DFT results

When pyrochlore Y2Mn2O7 (biaxially strained by +1.5% in the (001) plane) is calculated with GGA-PBEsol, the density is 5.447 g/cc, the mean nearest-neighbour distance is 1.978 Å, the d_min(Y–first shell) is 2.147 Å, the longest center-to-vertex distance in the Y coordination polyhedron is 2.147 Å and the out-of-plane strain normal to (001) is -1.142 %.

We ran GGA-PBE on RuAl2 (Fddd) and found that its modulus of rigidity (Hill average) is 103.4 GPa, its polycrystalline Young's modulus (Hill) is 257.5 GPa, its νH is 0.245, its aggregate compressional wave velocity VP is 7.077 km/s, its polycrystalline shear wave velocity is 4.114 km/s and its θD from elastic constants is 563.3 K. Measurements on it find a Debye temperature of 520 K (orthorhombic TiSi2 type, ceramic, from elastic constants, ultrasonic pulse echo).

When Li3Cu3PAs (P3m1) (-1% [1-100] uniaxial strain) is calculated with PET-OMat-S (machine-learned potential), the E(ε) − E(0) is -0.201 meV/atom and the σ_uniaxial (tensile > 0) is -1.445 GPa.

We ran DFT-LDA on Ca6SiGeN2 (Fm-3m) and found that its volume per atom is 21 Å^3/atom.

We ran GGA-PBEsol on a sheet of MoReSe4 (on the lattice of MoReS4) and found that its mean nearest-neighbour distance is 2.493 Å, its thickness between the outermost atoms is 3.675 Å and its avg. NN distance at the Se site (3 neighbors) is 2.510 Å.

When TaSbSe5 (Pm) is calculated with GGA-PBE, the volume per atom is 40 Å^3/atom.

When CdS (F-43m) (with the lattice vectors of CdSe) is calculated with DFT-LDA, the νH is 0.260, the aggregate compressional wave velocity VP is 3.818 km/s, the polycrystalline shear wave velocity is 2.176 km/s and the θD from elastic constants is 238.4 K. Experimentally, unstrained CdS (P63mc) has a Poisson's ratio of 0.38 and a Debye temperature of 216 K (calorimetric, low-temperature limit, T = 0; Mn impurity present). Experimentally, unstrained CdS (hexagonal, point group 6mm, P63mc) has a longitudinal speed of sound of 4500 m/s (single crystal, extensional mode). Experimentally, unstrained CdS (wurtzite, P63mc) has a transverse speed of sound of 1.84 km/s.

We ran r²SCAN on ZrNbN2 (P-3m1) (remark: doubtful: it includes the strain energy of another functional's geometry) and found that its energy relative to the P3m1 ordering is 9.237 meV/atom.

We ran r²SCAN on Ag2AlInTe4 (I-4) and found that its volume per atom is 32 Å^3/atom.

When Pt3Se2Te4 (Cm) is calculated with MACE-MPA-0 (machine-learned potential) (remark: doubtful: it includes the strain energy of another functional's geometry), the E_form is -0.4 eV per atom.

We ran GGA-PBE on Ba2BiPbS6 (C2/m) (remark: without LO-TO splitting) and found that its highest-frequency Γ mode without LO–TO splitting is 255 cm-1.

When HfS2 (P63/mmc) is calculated with rev-vdW-DF2, the density is 6.136 g/cc, the mean nearest-neighbour distance is 2.562 Å, the unit-cell edge length a is 3.514 Å, the c-axis length is 12.28 Å and the avg. NN distance at the S site (3 neighbors) is 2.562 Å. As measured, HfS2 (hexagonal, P-3m1) has a density of 6 g/cm³.